monoclinic C3 Hf2 N1 V2 (C2/m, No. 12) by r²SCAN -> volume 10.5 Å³/atom
trigonal Ga3 Rh2 Ru1(10-10) surface (P-3m1, No. 164), 7.3 Å thick film by PBEsol -> surface energy 2.17 J/m2
trigonal ordered Mg$_{0.625}$Zn$_{0.375}$O (P3m1, No. 156), Li$_{Mg}$ defect (site 1 of 5), substitution level 1/15 by r²SCAN (remark: doubtful: two programs disagree under PBEsol) -> net spin moment of the cell 1 μB
monoclinic ordered Mg$_{0.5}$Cd$_{0.5}$Se (Cm, No. 8) by N12 -> volume 27.0 Å³/atom
chalcopyrite ZnSnP2 (I-42d) by HSE06 -> theoretical widest gap near the Fermi level 1.683 eV, theoretical gap between filled and empty levels 1.683 eV [expt.: band gap 1.45 eV (chalcopyrite)]
triclinic Ag3 Au7 (P-1, No. 2) by optB88-vdW -> density of states within about 0.4 eV of the Fermi level 0.254 states/eV per atom
monoclinic Cu1 H2 K1 (C2/m, No. 12), neutral v$_{Cu}$ defect, 32-atom supercell, referenced to the pure elements by r²SCAN+D3(BJ)-ATM -> formation energy 1.33 eV
inverse Heusler Fe$_{2}$CoGe by r²SCAN -> lattice constant a 5.689 Å [expt.: a = 5.76 Å (polycrystal, 295 K, X-ray diffraction)]
monoclinic Br2 Cl1 In1 (C2, No. 5), two-dimensional crystal, 1L by HSE06+D3 -> theoretical band gap 4.49 eV
orthorhombic MgSiN$_{2}$ (Pna2$_{1}$, No. 33), Sb$_{Mg}$ defect, doped with 6.25% antimony by r²SCANh (remark: doubtful: the cell isn't fully relaxed) -> theoretical widest gap near the Fermi level 1.672 eV, theoretical gap between filled and empty levels 1.672 eV, net spin moment of the cell 1 μB, largest spin moment on one atom 0.200 μB [expt.: undoped MgSiN2 (wurtzite-type superstructure, orthorhombic, Pna21): band gap 5.6 eV (powder, X-ray absorption and emission spectroscopy)]
BaSr3O4 (Cmmm), Pb substituting for Ba, 1 in 4 by r²SCAN -> lattice constant a 7.418 Å, lattice constant b 10.48 Å, lattice constant c 3.699 Å, mean distance from the doped site to its 6 nearest neighbours 2.645 Å, change in volume per atom -1.250 %
orthorhombic ordered SrPtSi$_{0.5}$Ge$_{2.5}$ (Amm2, No. 38) by vdW-DF-C09 -> density of states within about 0.4 eV of the Fermi level 0.323 states/eV per atom
monoclinic Pt1 S8 Sn2 Ti1 (P2/m, No. 10), neutral v$_{S}$ defect (next to 2 Sn and 1 Ti), 24-atom simulation cell by rev-vdW-DF2 -> density of states within about 0.4 eV of the Fermi level 0.155 states/eV per atom
orthorhombic Ni8 Si2 Zn1(001) surface (Immm, No. 71), 10.6 Å thick film by r²SCAN -> mean distance to the nearest neighbour 2.324 Å, distance between the film's outermost nuclei 9.105 Å, shortest distance between two atoms 2.255 Å
rhombohedral Co1 Cu4 Ni1(11-20) surface (R-3m, No. 166), 5.7 Å thick film by PBEsol -> density of states within about 0.2 eV of the Fermi level 1.131 states/eV per atom, spin polarisation near the Fermi level -45.78 %, largest spin moment on one atom 1.690 μB
orthorhombic Au1 Ba3 (Cmcm, No. 63), neutral v$_{Au}$ defect, 24-atom simulation cell by r²SCAN+SOC -> density of states within about 0.4 eV of the Fermi level 1.245 states/eV per atom
Ce1 Cu2 Li1 P2, (11-20) slab, with a thickness of about 8 Å by PBEsol -> magnetic moment 0.15 μB/atom
trigonal Hf2 S6 Sn1 (P-31m, No. 162) by rVV10 (remark: without LO-TO splitting) -> highest zone-center phonon 320 cm-1
tetragonal Al2 Ni1 (I4/mmm, No. 139), Si$_{Al}$ defect (10-fold site), substitution level 1/20 by r²SCAN+SOC -> density of states within about 0.4 eV of the Fermi level 0.361 states/eV per atom
Al1 Rh2 Ta1, (110) slab, approximately 10 Å thick, with Ga on the outermost Al sites by PBEsol -> density of states within about 0.2 eV of the Fermi level 0.707 states/eV per atom
tetragonal N1 Nb1 O2 Sr1(100) surface (I4cm, No. 108), 5.5 Å thick film by vdW-DF2 -> theoretical band gap 2.33 eV [expt.: bulk N1 Nb1 O2 Sr1 (perovskite, I4/mcm): band gap 1.8 eV (powder, UV-vis diffuse reflectance spectroscopy)]
ZrI2, neutral Zr vacancy in a sheet, 36-atom cell, I-rich by PET-OMat-S (machine-learned potential) -> formation energy -2.24 eV
trigonal Bi1 H1 Sr1 Zn1 (P3m1, No. 156), neutral v$_{Sr}$ defect, 36-atom simulation cell by HSE06 -> theoretical widest gap near the Fermi level 1.016 eV, theoretical gap between filled and empty levels 0.000 eV
tetragonal As1 Cu1 Pd5 (P4/mmm, No. 123), Si$_{As}$ defect, substitution level 1/4 by PBEsol -> density of states within about 0.4 eV of the Fermi level 0.647 states/eV per atom